Calculated properties

pyrite-type OsTe<sub>2</sub> was studied in r2SCAN, where its cohesive energy equals 4.35 eV per atom.
Within CAM-B3LYP, alpha-SnSe (on the r2SCAN+rVV10 structure) is found to have a calculated least direct gap of 3.68 eV. Experiment gives it a smallest direct gap of 1.2 eV (orthorhombic, 300 K).
PbAlO<sub>4</sub>B in #62 was studied in optB88-vdW, where its elastic constant C33 equals 155 GPa, its elastic constant C44 equals 88.2 GPa and its elastic constant C66 equals 54.6 GPa.
Within PBEsol, VDyO<sub>4</sub> in #141 (remark: 4f levels left out) is found to have a calculated band gap of 2.93 eV. Experiment gives VDyO4 (I41/amd) a band gap of 3.72 eV (powder, diffuse reflectance).
Within PBE, wurtzite CdSe in #186 is found to have a calculated least direct gap of 0.54 eV. As measured, it has a band gap of 1.8 eV (0 K).
t-Te was studied in LDA, where its volume equals 31.3 Å³/atom. Measurements on it find a volume of 33.99 Å³/atom (diffraction).
Within r2SCAN0, RbClO<sub>3</sub> in #160 is found to have a volume of 17.2 Å³/atom. Experiment gives RbClO3 (R3m) a volume of 17.51 Å³/atom (diffraction).
andradite (Fe<sub>2</sub>Ca<sub>3</sub>Si<sub>3</sub>O<sub>12</sub>) was studied in rVV10, where its bulk modulus equals 141 GPa. Experiment gives Fe2Ca3Si3O12 (Ia-3d) a bulk modulus of 159 GPa (garnet, 300 K, natural sample, K' fixed at 4, high-pressure compression).
fluorite UO<sub>2</sub> was studied in HSE06, corrected for spin-orbit coupling, where its calculated band gap equals 2.33 eV. Experimentally, UO2 (Fm-3m) has a band gap of 2.3 eV.
rutile FeF2 in P42/mnm was studied in BLYP, where its spin moment of Fe equals 3.32 μB. When FeF2 (P42/mnm) is measured, the ordered moment is 4 μB (for Fe, 23 K).
α-Zn<sub>3</sub>P<sub>2</sub> in #137 was studied in HSE06+D3, where its calculated least direct gap equals 1.18 eV. Measurements on it find a band gap of 1.5 eV.
Within HSE06, Ta<sub>2</sub>NiBa<sub>3</sub>O<sub>9</sub> in #164 (on the r2SCAN+D4 structure) (remark: on the structure from r²SCAN+D4, of the electrons alone, at long wavelengths) is found to have a refractive index of 2.09 and a birefringence of 0.0141.
Within PBEsol, IrNa<sub>2</sub>O<sub>3</sub> in #12 (remark: without LO-TO splitting) is found to have a highest zone-center phonon of 543 cm-1.
alpha-ThSi2-type LaSi<sub>2</sub> was studied in PBEsol, where its lattice constant a equals 4.264 Å and its lattice constant c equals 13.853 Å. In experiments on it, a = 4.281, c = 13.75 Å (α-ThSi2 type).
Within LC-ωPBE, spinel In<sub>2</sub>CdO<sub>4</sub> in #227 (on the r2SCAN structure) is found to have a calculated band gap of 7.82 eV.
Within SCAN, CaC2-type LuC<sub>2</sub> is found to have a volume of 12.6 Å³/atom.